DFT results

Formula & Space group & System & Theory & Remark & Result & observed \\
\hline
hexagonal GeO$_{2}$ & - & - & revPBE & - & volume 14.6 Å³ per atom & volume 13.53 Å³/atom (diffraction) \\
orthorhombic perovskite KNbO$_{3}$ & - & Pm starting geometry & GGA-PBEsol & doubtful: it includes the strain energy of another functional's geometry & energy relative to the R3m structure 0.51 meV/atom & - \\
hexagonal FeGeV & P$\bar{6}$2m & - & PET-OMat-S (machine-learned potential) & - & bulk modulus 157 GPa & - \\
Si2GeO6 & C222 & +2.4% uniaxial strain along [100], other dimensions held & rigid-ion Morse (force field) & - & energy relative to the unstrained cell 4.938 meV/atom; uniaxial stress, positive in tension 4.388 GPa & - \\
Li2TaNbO6 & R3 & at 3 GPa & GGA-PBEsol & - & change in volume -3.302 % & - \\
hexagonal diamond Si & P63/mmc & - & MACE-MPA-0 (machine-learned potential) & - & volume 20.6 Å³ per atom & Si (Fd-3m): volume 20.02 Å³/atom (298 K, diffraction) \\
hexagonal BGaNP & P$\bar{6}$m2 & at the lattice parameters of AlBNP & B3LYP & - & computed smallest direct gap 1.198 eV & - \\
Ta3NbC4 & Cmmm & - & SCAN & - & density of states within about 0.2 eV of the Fermi level 0.310 states/eV per atom & - \\
LiSbTe2 & P-3m1 & -2% uniaxial strain along [0001] & MACE-MPA-0 (machine-learned potential) & - & lowest optical phonon at the zone centre (negative if imaginary) 65.22 cm⁻¹ & - \\
monoclinic C$_{2}$MnO$_{6}$ & P2$_{1}$/c & - & PBE+D3(BJ) & - & largest spin moment on one atom 2.894 μB & - \\
BiSbSeTe2 & Cm & -0.8% uniaxial strain along [100] & r2SCAN+D3(BJ) & - & longest distance from Se to its first shell of neighbours 3.276 Å; mean transverse strain 0.161 % & - \\
MoTe$_{2}$ & - & sheet, biaxially strained in plane by -1.2% & GGA-PBE & - & ionization potential 4.83 eV & - \\
Mn3O4 & I41/amd & -0.75% uniaxial strain along [001] & GGA-PBE & not the ground state & mean transverse strain 0.208 % & - \\
orthorhombic FeO$_{4}$Sb & F222 & - & GGA-PBEsol & - & energy of formation -1.39 eV per atom & - \\
tetragonal CoHfNiSi$_{2}$ & I$\bar{4}$m2 & +1.5% [001] uniaxial strain & GGA-PBE & - & volume 13.6 Å³ per atom & - \\
rhombohedral HfO$_{6}$Pb$_{2}$Zr & R3m & - & GGA-PBEsol & - & density 9.051 g/cm³; mean distance to the nearest neighbour 2.108 Å; lattice constant a 5.842 Å; lattice constant c 14.53 Å; mean distance from the Hf site to its 6 nearest neighbours 2.078 Å & - \\